ordered Ga₀.₇₅Al₀.₂₅N (R3̄m, No. 166) | r2SCAN+D3(BJ) | computed bandgap energy 1.66 eV [experimental value: Ga0.75Al0.25N (alloy, P63mc): band gap 3.95 eV (film, 106 nm, 300 K, spectroscopic ellipsometry)]
ordered PbS₀.₅Se₀.₅ (P4/nmm, No. 129), biaxially strained by +0.75% in the (001) plane | DFT (r2SCAN) | cell volume per atom 28.5 Å3/atom
wurtzite MgTe (P63mc), +1.5% biaxial strain in the (10-10) plane | PET-OMAD-S+D3(BJ) (machine-learned potential) | cell volume per atom 32.5 Å3/atom [experimental value: unstrained MgTe (P63mc): volume 33.00 Å³/atom (diffraction)]
Si₂C₃ (Imma, No. 74), pressure: 6 GPa | optB86b-vdW | computed bandgap energy 0.00 eV
Ga3P2As (I-4m2) | GW (G0W0@PBE) | computed smallest direct gap 2.136 eV
Mn₂CoNi (P4/mmm, No. 123) | MEAM (force field) (remark: doubtful: it relaxed to a cell whose proportions differ from the given one's by over 8%) | cell volume per atom 11.5 Å3/atom
LaScCO (R3m, No. 160) | MACE-MPA-0 (machine-learned potential) | cell volume per atom 15.3 Å3/atom
CrB-type NiB, +1.5% uniaxial deformation along [001] | DFT (PBEsol) | maximum distance from B to its first-shell neighbors 1.803 angstrom | mean transverse strain ε_trans -0.511 %
Mg₂FeV₂O₈ (Cmce, No. 64) | PBE+U | cell volume per atom 11.7 Å3/atom
Sc₄InBN₆ (P3m1, No. 156) | DFT (LDA) | computed bandgap energy 1.05 eV
Fe₂BSb (P2₁, No. 4), +2.25% (001) biaxial strain, out-of-plane dimension fixed | DFT (PBE) | mean nearest-neighbor separation 2.176 angstrom | shortest Fe–neighbor distance in the first coordination shell 1.975 angstrom | maximum distance from Fe to its first-shell neighbors 2.216 angstrom
AgVO3 (Fd-3m) | PET-MAD-S 1.6+D3(BJ) (machine-learned potential) | Voigt–Reuss–Hill shear modulus 35.89 GPa | isotropic Young's modulus in the Voigt–Reuss–Hill (VRH) scheme 99.87 GPa | c11 182.5 GPa | c12 138.4 GPa | c44 49.75 GPa | Voigt-Reuss-Hill Poisson ratio ν_VRH 0.391
TiSiC2 (P63mc) | PET-OMat-S (machine-learned potential) | Voigt–Reuss–Hill shear modulus 75.07 GPa | isotropic Young's modulus in the Voigt–Reuss–Hill (VRH) scheme 196.8 GPa | c11 317.4 GPa | c12 109.2 GPa | c13 90.06 GPa | c33 344.0 GPa
half-Heusler YNiBi (F4̄3m, No. 216), biaxially strained by +3% in the (001) plane | PET-OMAD-S (machine-learned potential) | strain energy 22.28 meV per atom | ⟨σ∥⟩ (tension positive) 5.103 GPa
cubic SrTiO₃, biaxially strained by +2% in the (111) plane | GW (G0W0@LDA) | computed bandgap energy 3.05 eV [experimental value: unstrained SrTiO3 (Pm-3m): band gap 3.2 eV (bulk)]
Fe₃Li₃Se₄ (Cm, No. 8), biaxially strained by -1.5% in the (001) plane | DFT (PBEsol) | maximum distance from Fe to its first-shell neighbors 2.410 angstrom | out-of-plane strain ε⊥ for the (001) orientation 2.215 %
CuC₆ (P6/mmm, No. 191) | PET-OMAD-S (machine-learned potential) | cell volume per atom 8.6 Å3/atom
TmLa (P6̄m2, No. 187), [11̄00]–[112̄0] shear strain: +3.38% | MACE-MPA-0 (machine-learned potential) | strain energy 1.496 meV per atom | stress in shear 0.420 GPa
ordered Hf₀.₄Zr₀.₆O₂ (R3̄m, No. 166), biaxially strained by +3% in the (0001) plane | DFT (PBEsol) | me* 0.87 m_0
Ba₂TiTaO₆ (P4/mmm, No. 123), biaxially strained by -2.25% in the (001) plane | DFT (PBE) | density of states within about 0.2 eV of the Fermi energy 0.228 states/eV per atom | strain energy 16.73 meV per atom | ⟨σ∥⟩ (tension positive) -8.958 GPa
BiSbS₃ (Immm, No. 71), pressure: 2 GPa | DFT (LDA) (remark: doubtful: it relaxed to a cell whose proportions differ from the given one's by over 8%) | cell volume per atom 22.9 Å3/atom
Li₂Mn₃AlO₈ (P2/c, No. 13) | PBE+U | cell volume per atom 10.1 Å3/atom
Cr₅Te₈ (C2/m, No. 12) | DFT (LDA) | shortest Cr–neighbor distance in the first coordination shell 2.616 angstrom | maximum distance from Cr to its first-shell neighbors 2.756 angstrom
Sr₂FeGaF₉ (P2₁, No. 4) | DFT (r2SCAN) | maximum spin magnetic moment on a single atom 3.680 μ_B